{"formula": "Rb2ReO4", "sg": "C2/m", "xc": "r²SCAN", "computed minimum direct band gap [eV]": 1.22}
{"formula": "rhombohedral KPS3", "sg": "R3m", "xc": "r2SCAN+rVV10", "volume per atom [Å³/atom]": 27.9}
{"formula": "tetragonal Li9Sm3Zn4", "sg": "P4/mmm", "xc": "GGA-PBEsol", "remark": "4f levels left out", "computed E_gap [eV]": 0.00}
{"formula": "orthorhombic W3MoB4", "sg": "Amm2", "xc": "r²SCAN", "net magnetization [μ_B/atom]": 0.00}
{"formula": "monoclinic Ge2RuI6", "sg": "C2/m", "xc": "r2SCAN+rVV10", "volume per atom [Å³/atom]": 33.9}
{"formula": "tetragonal ThCo2Be2", "sg": "I4/mmm", "xc": "r²SCAN", "net magnetization [μ_B/atom]": 0.00}
{"formula": "monoclinic Sr2CoO3Cl", "sg": "P2_1/m", "xc": "r2SCAN+U+rVV10", "formation energy per atom [eV per atom]": -2.44}
{"formula": "Cu2HgS2", "sg": "C2", "xc": "r²SCAN", "D_calc [g/cm3]": 6.60, "crystal binding energy relative to isolated atoms [eV per atom]": 3.03}
{"formula": "LuGaTeO6", "sg": "P312", "xc": "r2SCANh", "computed minimum direct band gap [eV]": 5.15, "bandgap calculated with spin–orbit coupling (SOC) [eV]": 4.95, "D_calc [g/cm3]": 7.32, "signed distance to the hull of all other phases (positive above) [meV per atom]": -9}
{"formula": "RuB", "sg": "P63/mmc", "xc": "r²SCAN", "D_calc [g/cm3]": 9.17, "signed distance to the hull of all other phases (positive above) [meV per atom]": 69, "crystal binding energy relative to isolated atoms [eV per atom]": 6.53, "electronic density of states at the Fermi level N(E_F) [per eV per atom]": 0.24}
{"formula": "hexagonal TlAg3Te2", "sg": "P-6", "xc": "GGA-PBE", "D_calc [g/cm3]": 8.15, "signed distance to the hull of all other phases (positive above) [meV per atom]": 42, "crystal binding energy relative to isolated atoms [eV per atom]": 2.51, "electronic density of states at the Fermi level N(E_F) [per eV per atom]": 0.43}
{"formula": "tetragonal Tl2LuInSe4", "sg": "I-42m", "xc": "r2SCAN+rVV10", "formation energy per atom [eV per atom]": -0.99}
{"formula": "monoclinic Rb2TeSe4", "sg": "C2/m", "case": "gap: G0W0, wavelength: 589, thickness: 500", "xc": "r2SCAN+rVV10 with independent particles and G0W0's gap, at long wavelengths", "zero-frequency IPA refractive index n(0)": 2.67, "static birefringence Δn (IPA)": 0.427}
{"formula": "tetragonal UIrGe3", "sg": "I4mm", "xc": "GGA-PBE", "formation energy per atom [eV per atom]": -0.29}
{"formula": "1T-PdSe2", "sg": "P-3m1", "xc": "rev-vdW-DF2", "net magnetization [μ_B/atom]": 0.00}
{"formula": "hexagonal SrTa2O6", "sg": "P6_3/mcm", "xc": "r²SCAN", "D_calc [g/cm3]": 6.94, "signed distance to the hull of all other phases (positive above) [meV per atom]": 40, "crystal binding energy relative to isolated atoms [eV per atom]": 7.12}
{"formula": "orthorhombic KSiON", "sg": "Pca2_1", "xc": "HSE", "computed minimum direct band gap [eV]": 5.64}
{"formula": "rhombohedral Sc2O3", "sg": "R-3c", "observed": "Sc2O3 (Ia-3): band gap = 5.7 eV", "xc": "HSE", "computed E_gap [eV]": 6.04}
{"formula": "monoclinic LiFeP2O7", "sg": "C2", "xc": "PBEsol+U+V", "d-orbital contribution to the valence band maximum from PBEsol+U+V [%]": 3, "average linear-response Hubbard U [eV]": 6.55, "average intersite interaction V with the ligands from linear-response theory [eV]": 1.37}
{"formula": "rhombohedral RbMgPO4", "sg": "R-3", "xc": "r2SCAN+rVV10", "D_calc [g/cm3]": 3.41, "signed distance to the hull of all other phases (positive above) [meV per atom]": 8, "crystal binding energy relative to isolated atoms [eV per atom]": 5.25}
{"formula": "tetragonal NiMoO4", "sg": "I4_1md", "observed": "NiMoO4 (C2/m): smallest direct gap = 2.99 eV (single crystal, 295 K, optical absorption)", "xc": "r2SCAN+U", "computed minimum direct band gap [eV]": 1.90}
{"formula": "monoclinic Co4O(PO4)2Cl", "sg": "Cc", "xc": "r2SCAN+U", "net magnetization [μ_B/atom]": 0.00}
{"formula": "orthorhombic ZnMn2Se3", "sg": "Imm2", "xc": "r²SCAN", "formation energy per atom [eV per atom]": -0.90}
{"formula": "monoclinic Co2Ga2S5", "sg": "C2", "xc": "r²SCAN", "net magnetization [μ_B/atom]": 0.00}